Calculated properties

trigonal Co9 Nb1 Ta2 [P-3m1], -1.5% uniaxial strain parallel to [11-20] by DFT-r2SCAN -> strain averaged over the two transverse directions 0.377 %
Zr2V [P-6m2] by revPBE (remark: doubtful: it includes the strain energy of another functional's geometry) -> E<sub>f</sub> 0.3 eV per atom
tetragonal Cu1 Li1 Sb6 Zr4 [I-42m], -1% uniaxial strain parallel to [110] by DFT-PBEsol -> cell parameter a 5.519 Å, c 17.11 Å, mass density 7.432 g/cm³, average nearest-neighbor distance ⟨d<sub>NN</sub>⟩ 2.857 Å, smallest first-neighbour distance of lithium 2.760 Å, first-shell Li bond distance (max.) 3.056 Å
ZnAl2SnO6 [P-3m1] by PBE+D3(BJ) -> V/N 11 Å3/atom
tetragonal Ce1 Fe2 La1 Pb2 [P4mm] by PET-OMat-S (machine-learned potential) -> stiffness matrix element C44 4.61 GPa
α-PbO2-type SnO2 [Pbcn] by vdW-DF-cx -> theoretical smallest direct gap 1.228 eV; vs lab value: SnO2 (Pbcn): band gap 3.74 eV (film, optical transmission)
rhombohedral Li1 Nb1 O3 [R3], R3-type order, 43% pairs of dissimilar atoms by HSE06@PBE -> theoretical band gap 4.4 eV; vs lab value: Li1 Nb1 O3 (R3c): optical gap 3.8 eV (single crystal, approximate, absorption edge at 330 nm)
orthorhombic Co1 K1 O2 Rb1 [P2<sub>1</sub>2<sub>1</sub>2<sub>1</sub>] by PBE+U -> V/N 21 Å3/atom